Task: estimate the PBEsol result for In3GaAl2Sb6 (P-4m2, no. 115) (+2% biaxial strain in the (001) plane) (remark: doubtful).
Answer: energy relative to the unstrained cell 5.114 meV/atom

Task: estimate the PBEsol result for GaAlO3 (R3).
Answer: volume 9.1 Å³/atom

Q: What does SevenNet-l3i5 (machine-learned potential) give for TaW5 (Cmmm, no. 65) (remark: without LO-TO splitting)?
A: The highest zone-center phonon is 191 cm-1.

Q: What does PBEsol give for Sr2ScTaO6 (P4/mmm, no. 123) (+1.8% shear strain between [110] and [001]) (remark: doubtful)?
A: The electron effective mass is 0.43 m_e.

Task: estimate the GW (G0W0@PBEsol) result for SrCaPI (Pmm2) (at 1.5 GPa).
Answer: computed smallest direct gap 2.150 eV

Q: What does WC give for Cs2FeGaS4 (C2) (-3% biaxial strain in the (001) plane)?
A: The largest spin moment on one atom is 3.505 μB.

Q: What does LDA give for InGa2AlO6 (R3) (remark: doubtful: it includes the strain energy of another functional's geometry)?
A: The formation energy is -2.38 eV/atom.

Task: estimate the PBE result for MgZnO2 (P4/mmm) (+1% biaxial strain in the (001) plane).
Answer: energy relative to the unstrained cell 1.389 meV/atom and mean in-plane stress, positive in tension 2.372 GPa

Q: What does PBEsol give for SnO2 (Fddd, no. 70)?
A: The computed band gap is 2.00 eV.
As measured, SnO2 (phase not stated) has a band gap of 3.6 eV (bulk, approximate).

Task: estimate the r²SCAN result for rock-salt InAs (Fm-3m).
Answer: volume 22.9 Å³/atom
As measured, InAs (F-43m) has a volume of 27.79 Å³/atom (diffraction).

Q: What does PET-OMat-S (machine-learned potential) give for CoTi2 (P-3m1)?
A: The volume is 14.7 Å³/atom.
Experimentally, CoTi2 (Fd-3m) has a volume of 12.70 Å³/atom (diffraction).

Task: estimate the PET-OMat-S (machine-learned potential) result for TaTiN (P4/nmm, no. 129) (+1% biaxial strain in the (100) plane).
Answer: volume 13.0 Å³/atom

Q: What does PBE+U give for MnCoF4 (P-4m2)?
A: The lattice constant a is 3.636 Å and the lattice constant c is 5.260 Å.

Task: estimate the WC result for SnSiO4 (I41/amd).
Answer: hole mass (harmonic mean over directions) 2.327 m_e

Task: estimate the LDA result for Ag3Cu2NiSn2 (Pmm2) (-1% biaxial strain in the (010) plane).
Answer: computed band gap 0.00 eV

Q: What does LDA give for CaAu2ZrSe4 (I-4m2, no. 119) (remark: doubtful: it includes the strain energy of another functional's geometry)?
A: The formation energy is -0.73 eV/atom.

Task: estimate the PW91 result for HfCrFe2 (P4/mmm, no. 123) (-3.6% uniaxial strain along [001]).
Answer: volume 13.0 Å³/atom

Q: What does PBE+U give for BaCoO2 (P3121)?
A: The formation energy is -2.15 eV/atom.

Q: What does PBE give for TaNi2 (I4/mmm) (at 3 GPa)?
A: The lattice constant a is 3.157 Å, the lattice constant c is 7.866 Å, the density is 12.64 g/cm³, the mean distance to the nearest neighbour is 2.588 Å, the shortest distance from Ni to its first shell of neighbours is 2.588 Å and the longest distance from Ni to its first shell of neighbours is 2.624 Å.
When TaNi2 (Cr2Al type, I4/mmm) at ambient pressure is measured, a = 3.16, c = 7.95 Å (X-ray powder diffraction).

Task: estimate the r2SCAN+rVV10 result for SnCdSSe (P4/mmm, no. 123).
Answer: volume 23.3 Å³/atom

Q: What does PBEsol give for CdIn (Pmmn, no. 59) (-4.5% biaxial strain in the (001) plane)?
A: The density of states within about 0.2 eV of the Fermi level is 0.412 states/eV per atom and the mean in-plane stress, positive in tension is -0.995 GPa.

Q: What does PBEsol+U give for ordered Mg0.5Cd0.5 (Pm-3m, no. 221)?
A: The density of states within about 0.2 eV of the Fermi level is 0.338 states/eV per atom and the mean Fermi velocity is 12.48 10⁵ m/s.

Task: estimate the TPSS result for ScNbMo2Fe2 (Imm2, no. 44).
Answer: density of states within about 0.2 eV of the Fermi level 1.016 states/eV per atom

Q: What does r²SCAN give for Ag (Fm-3m)?
A: The volume is 17.3 Å³/atom.
Experiment gives Ag (Fm-3m) a volume of 17.05 Å³/atom (293 K, diffraction).

Q: What does Stillinger-Weber (force field) give for CdZnSSe (P3m1, no. 156) (-0.8% uniaxial strain along [0001])?
A: The volume is 23.5 Å³/atom.

Task: estimate the WC result for LiTaO3 (R-3c).
Answer: computed smallest direct gap 3.269 eV
Experiment gives LiTaO3 (R3c) a smallest direct gap of 4.9 eV (298 K).

Task: estimate the r²SCAN result for VAlO3 (R-3, no. 148).
Answer: largest spin moment on one atom 1.760 μB

Task: estimate the r²SCAN result for Ba2CaCl6 (I4/mmm, no. 139).
Answer: computed smallest direct gap 5.413 eV

Task: estimate the PBEsol result for KC (I4_1/acd, no. 142).
Answer: bulk modulus 22 GPa

Q: What does PBEsol give for ordered Sn0.375Si0.125Ge0.5 (P3m1, no. 156) (-3.6% biaxial strain in the (11-20) plane)?
A: The strain normal to the (11-20) plane is 2.965 %.

Task: estimate the r²SCAN result for lonsdaleite Si.
Answer: lowest optical phonon at the zone centre (negative if imaginary) 110.6 cm⁻¹

Q: What does PBE give for SrCaTi2O6 (Cmmm, no. 65) (+2% biaxial strain in the (001) plane)?
A: The energy relative to the unstrained cell is 8.011 meV/atom and the mean in-plane stress, positive in tension is 5.540 GPa.